## Li2Ba2ZrS5 [C2/m], +1% biaxial strain in the (001) plane
DSH results
calculated smallest direct gap: 2.821 eV

## HgPSeS2 [C2/m]
DFT-LDA results
calculated smallest direct gap: 0.756 eV

## monoclinic TlNbOBr₄ [C2], at a pressure of 2 GPa
DFT-LDA results
calculated smallest direct gap: 1.179 eV

## wurtzite MgTe [P63mc]
DD-RSH-CAM results
calculated smallest direct gap: 3.649 eV
measured: band gap 3.49 eV (β, wurtzite, direct)

## tetragonal MgB₂GeN₄ [I-42m], at a pressure of 4 GPa
DFT (PBEsol) results
calculated smallest direct gap: 3.123 eV

## tetragonal GaIn₂AlN₄ [I-4]
mTASK results
calculated smallest direct gap: 1.866 eV

## tetragonal LuScIn₂N₄ [I4/mmm], at a pressure of 8 GPa
hybrid DFT (HSE06) results
calculated smallest direct gap: 1.685 eV

## tetragonal Al₃P₂As [I-4m2], at a pressure of 3 GPa
SCAN results
calculated smallest direct gap: 2.167 eV

## monoclinic BeZn₄Se₂Te₃ [Cm], at a pressure of 3 GPa
hybrid DFT (HSE06) results
calculated smallest direct gap: 2.292 eV

## tetragonal HgInAlTe₄ [I-4]
HISS+SOC results
calculated smallest direct gap: 1.543 eV
hole mass (harmonic mean over directions): 0.217 m_e
shear modulus (Hill average): 17.01 GPa
Young's modulus (Hill average): 42.81 GPa
elastic constant C11: 44.19 GPa
elastic constant C12: 18.09 GPa

## monoclinic SrOBr [C2/m], at a pressure of 6 GPa
DFT-LDA results
calculated smallest direct gap: 2.545 eV

## monoclinic In₃AlP₃As [Cm]
HISS results
calculated smallest direct gap: 2.039 eV

## triclinic HgGaAlS₃Se [P1], -3% (010) biaxial strain, out-of-plane dimension fixed
DFT-LDA results
calculated smallest direct gap: 1.570 eV

## hexagonal CdWN₂ [P6₃/mmc], with the lattice vectors of ZnWN₂
hybrid DFT (HSE06) results
calculated smallest direct gap: 2.240 eV

## rhombohedral Al₃BP₄ [R3m], with the lattice vectors of Al₃BAs₄
hybrid DFT (HSE06) results
calculated smallest direct gap: 1.563 eV

## hexagonal Zn₄InGaO₇ [P6₃/mmc], (0001) in-plane biaxial strain of -1.2%
DD-r2SCANH results
calculated smallest direct gap: 3.768 eV

## CdBe4S2Se3 [Imm2]
hybrid DFT (HSE06) results
calculated smallest direct gap: 3.090 eV

## orthorhombic Li₂TaNbO₆ [Amm2], (001) in-plane biaxial strain of +1%
revPBE0+SOC results
calculated smallest direct gap: 5.917 eV

## RbMgAuS2 [Cmme]
RS-DDH results
calculated smallest direct gap: 3.804 eV

## trigonal TiZr₃SSe₇ [P3m1], (0001) in-plane biaxial strain of +1%
HSE06+D3 results
calculated smallest direct gap: 0.957 eV
energy relative to the unstrained cell: 2.189 meV/atom
mean in-plane stress, positive in tension: 1.374 GPa

## AlSbO4 [Cmcm]
hybrid DFT (HSE06) results
calculated smallest direct gap: 3.220 eV

## orthorhombic InS [Pnnm], (100) in-plane biaxial strain of -3.6%
r2SCANh results
remark: doubtful: the result may owe much to the strain of another method's geometry
calculated smallest direct gap: 2.886 eV
measured: unstrained InS (orthorhombic, Pnnm): smallest direct gap 2.58 eV (single crystal, 10 K, optical absorption)

## hexagonal Li₃P
HSE06@PBE results
calculated smallest direct gap: 2.848 eV

## trigonal HfMo₂O₈ [P-3m1], (0001) in-plane biaxial strain of -2.4%
rVV10 results
calculated smallest direct gap: 3.276 eV